ZrRuC (P-62m) was studied in PET-OMat-S (machine-learned potential), where its polycrystalline shear modulus in the Voigt-Reuss-Hill approximation equals 132.0 GPa, its VRH-averaged elastic modulus E equals 332.2 GPa, its elastic modulus C11 equals 403.3 GPa, its elastic modulus C12 equals 117.3 GPa, its elastic modulus C13 equals 161.2 GPa and its elastic modulus C33 equals 377.9 GPa.

Within PET-OMat-S (machine-learned potential), Pd5Pt (Pmmm) is found to have a polycrystalline shear modulus in the Voigt-Reuss-Hill approximation of 40.75 GPa and a VRH-averaged elastic modulus E of 113.4 GPa.

AlO6Rb6Sc (Cm) was studied in SevenNet-l3i5 (machine-learned potential), where its polycrystalline shear modulus in the Voigt-Reuss-Hill approximation equals 10.11 GPa and its VRH-averaged elastic modulus E equals 27.42 GPa.

Experiment gives Sn (Fd-3m) a C11 of 69 GPa (semiconducting form), a C12 of 29.3 GPa (inelastic neutron scattering) and a C44 of 36.2 GPa (semiconducting form). Experiment gives Sn (I41/amd) a shear modulus of 20 GPa, a Young's modulus of 49.9 GPa (cast) and a Poisson's ratio of 0.33 (293 K, annealed). Within GFN1-xTB (tight binding), diamond cubic Sn is found to have a polycrystalline shear modulus in the Voigt-Reuss-Hill approximation of 17.70 GPa, a VRH-averaged elastic modulus E of 48.24 GPa, an elastic modulus C11 of 74.46 GPa, an elastic modulus C12 of 50.86 GPa, an elastic modulus C44 of 23.21 GPa and a Poisson's ratio νH in the Hill approximation of 0.363.